{"formula": "SnSi3", "sg": "P3m1, No. 156", "xc": "GW (G0W0@r²SCAN)", "calculated minimum direct energy gap [eV]": 0.752}
{"formula": "AlBN2", "sg": "R3m", "case": "+2.25% shear strain between [1-100] and [0001]", "xc": "HSE06", "calculated minimum direct energy gap [eV]": 5.173}
{"formula": "aluminum arsenide", "case": "+3% strain along the [110] axis, no transverse cell relaxation", "xc": "optB88-vdW", "calculated minimum direct energy gap [eV]": 1.438, "experimental value": "unstrained AlAs (zincblende, F-43m): smallest direct gap = 3.02 eV (300 K, earlier measurement quoted from literature)"}
{"formula": "barium hexafluorotitanate", "sg": "R-3m, No. 166", "xc": "HSE06", "calculated minimum direct energy gap [eV]": 6.820}
{"formula": "CrVO4-type InPO4", "sg": "Cmcm", "xc": "GW (G0W0@PBEsol)", "calculated minimum direct energy gap [eV]": 5.246}
{"formula": "Zr3SnSSe7", "sg": "P3m1, No. 156", "xc": "GW (G0W0@r²SCAN)", "calculated minimum direct energy gap [eV]": 1.808}
{"formula": "Al3B2N5", "sg": "R3m", "xc": "PBE0+SOC", "calculated minimum direct energy gap [eV]": 6.059}
{"formula": "copper aluminium diselenide", "sg": "P42/m, No. 84", "case": "+2.25% equibiaxial strain in (001), other strain components zero", "xc": "PBEsol", "calculated minimum direct energy gap [eV]": 2.740, "experimental value": "unstrained CuAlSe2 (I-42d): band gap = 2.72 eV (298 K, direct)"}
{"formula": "tetragonal YOF", "sg": "P4/nmm", "case": "+4.5% shear strain between [110] and [001]", "xc": "HSE06", "calculated minimum direct energy gap [eV]": 6.888, "experimental value": "unstrained YOF (R-3m): band gap = 7.2 eV (powder)"}
{"formula": "rock-salt BaO", "sg": "Fm-3m", "case": "+1% biaxial strain in the (110) plane, other dimensions held", "xc": "HSE06", "calculated minimum direct energy gap [eV]": 3.389, "energy difference ΔE with respect to the unstrained lattice [meV per atom]": 1.710, "mean in-plane stress σ_∥ (positive = tensile) [GPa]": 1.196, "experimental value": "unstrained BaO (NaCl type, Fm-3m): smallest direct gap = 3.98 eV (single crystal, 2 K, direct gap at X point)"}
{"formula": "IrHfLiGe", "sg": "F-43m, No. 216", "case": "in the unit cell of LiHfIrSi", "xc": "HSE06", "calculated minimum direct energy gap [eV]": 2.727}
{"formula": "La2SrS2H4", "sg": "I4/mmm, No. 139", "xc": "PBEsol+D3(BJ)+SOC", "calculated minimum direct energy gap [eV]": 1.404}
{"formula": "HfCaGeO5", "sg": "C2/c, No. 15", "case": "biaxial ε_∥ = +1%, (001) plane", "xc": "RS-DDH+SOC", "calculated minimum direct energy gap [eV]": 6.544}
{"formula": "CdMgSSe", "sg": "P3m1, No. 156", "case": "at a pressure of 8 GPa", "xc": "TPSSh", "calculated minimum direct energy gap [eV]": 2.494}
{"formula": "Bi2BaS4", "sg": "R-3m, No. 166", "case": "in the unit cell of SrBi2S4", "xc": "B3LYP", "calculated minimum direct energy gap [eV]": 2.046}
{"formula": "NiSrF6", "sg": "R-3m, No. 166", "case": "biaxial ε_∥ = -4.5%, (11-20) plane", "xc": "PBE0", "calculated minimum direct energy gap [eV]": 4.577}